Calculated properties

Formula  Space group  Case  Theory  Remark  Result  measured
H-type La2O7Si2  -  uniaxial strain ∥ [010]: +0.8%  TASK  -  calculated minimum direct energy gap 6.088 eV  -
Ag3LaZr2  P4/mmm  -  HSE  doubtful: it includes the strain energy of another functional's geometry  formation energy from the elements 0.00 eV/atom  -
Ag4LaO4Y3  #107  +2% (100) biaxial strain  MACE-MPA-0 (machine-learned potential)  -  mean atomic volume 20.1 Å³ per atom  -
AgAlCl6FrK  #216  -  SCAN  -  formation energy from the elements -1.76 eV/atom  -
ordered PtGe0.5Sn0.5  #59  -  r²SCAN+SOC  -  calculated bandgap 0.00 eV  -
W2Nb2C3  C2/m  -  MACE-MPA-0 (machine-learned potential)  -  formation energy from the elements -0.31 eV/atom  -
LaNd2OSn  #123  -2% (001) biaxial strain  HISS  -  calculated bandgap 0.00 eV  -
ordered Al0.5Ga1.5O3  #146  -  CHGNet 0.3.0 (machine-learned potential)  -  mean atomic volume 9.7 Å³ per atom  -
Cd3Hg2Se6Sn  #5  lattice fixed to that of SnHg2Zn3Se6  HSE  -  electronic density of states near the Fermi level (within about 0.4 eV) 0.109 states/eV per atom  -
ordered GeSe0.5Te0.5  #8  -  vdW-DF2  doubtful: it includes the strain energy of another functional's geometry  formation energy from the elements -0.10 eV/atom  -
BrNU  #129  -  LDA  -  magnetic moment per atom 0.67 Bohr magnetons per atom  -
C24H14N2O2Se2  P21/c  -  HSE06+D3  -  calculated bandgap 1.64 eV  -
Ag2AlSbSe4  #67  -  GGA-PBEsol  -  electronic density of states near the Fermi level (within about 0.4 eV) 0.196 states/eV per atom  -
Au2Br5K3  #139  -  GGA-PBEsol  -  calculated bandgap 0.00 eV  -
CrGa  #129  -  HSE  -  formation energy from the elements 0.54 eV/atom  -
cubic CuF6Zr  #225  -  LAK  -  electron spin polarization in an energy window around EF -100 %; maximum local spin moment 0.830 μB  -
Ga5NPAs3  P1  Cm order with 37% unlike pairs  GGA-PBEsol  doubtful: it relaxed to a cell whose proportions differ from the given one's by over 8%  mean atomic volume 19.5 Å³ per atom  -
CaH6Si  #148  -  EV93  -  harmonic average of the effective mass of holes over crystal directions 0.915 m0  -
Gd3Pt2In3  P-62m  -  SevenNet-0 (machine-learned potential)  -  isotropic shear modulus μ (Hill approximation) 19.79 GPa; aggregate Young's modulus Y (VRH) 54.60 GPa; C11 108.0 GPa; C12 74.71 GPa; C13 60.68 GPa; C33 85.43 GPa  -
ordered TiSe1.75Te0.25  #156  -  MACE-MPA-0 (machine-learned potential)  doubtful: it includes the strain energy of another functional's geometry  formation energy from the elements -1.06 eV/atom  -
Al2Se5  #12  -  PET-MAD-S 1.6+D3(BJ) (machine-learned potential)  -  formation energy from the elements -0.68 eV/atom  -
AlMgScTe4  #82  -  TASK  -  calculated bandgap 2.34 eV  -
Bi2O6Pb  #162  -  LDA  doubtful: it includes the strain energy of another functional's geometry  formation energy from the elements -1.18 eV/atom  -
AgAlTe2  #31  -  GGA-PBEsol  doubtful: it relaxed to a cell whose proportions differ from the given one's by over 8%  mean atomic volume 30.2 Å³ per atom  AgAlTe2 (I-42d): volume 29.31 Å³/atom (diffraction)